Simulation summary

[GFN1-xTB (tight binding)] Ru7Rh in Cmm2: cell volume per atom = 14.1 Å³ per atom
[r²SCAN] Sr2TaNO3 in Cmcm: cell volume per atom = 14.8 Å³ per atom
[rMS-RPBEl] Sr2Zn4AlInSi2 in C2: cell volume per atom = 20.8 Å³ per atom
[HSE] La4Zn4Ge2InSn in Imm2: cell volume per atom = 25.0 Å³ per atom
[HSE] Sc2HfCu in P4/mmm, -0.5% uniaxial strain along [001]: cell volume per atom = 20.5 Å³ per atom
[HSE] La3AsS2 in Immm: cell volume per atom = 26.6 Å³ per atom
[optB88-vdW] L12 VRh3, uniaxially strained by +2.4% along [001]: cell volume per atom = 13.8 Å³ per atom [experiment: unstrained VRh3 (Pm-3m): volume = 13.66 Å³/atom (diffraction)]
[SCAN] Sc2PtPd in P4/mmm: cell volume per atom = 17.5 Å³ per atom
[AM05] AuIn2 in Fm-3m, uniaxially strained by +0.8% along [111]: cell volume per atom = 23.8 Å³ per atom [experiment: unstrained AuIn2 (Fm-3m): volume = 22.91 Å³/atom (diffraction)]
[MACE-MPA-0 (machine-learned potential)] Y2IrSi in Amm2: cell volume per atom = 22.2 Å³ per atom
[r²SCAN+D3(BJ)] ordered In0.75Ga0.25Se0.5S0.5 in R3m, pressurized to 1.5 GPa: cell volume per atom = 25.5 Å³ per atom
[r²SCAN] ordered Al0.2Sc0.4Ga0.4N in R-3m: cell volume per atom = 10.0 Å³ per atom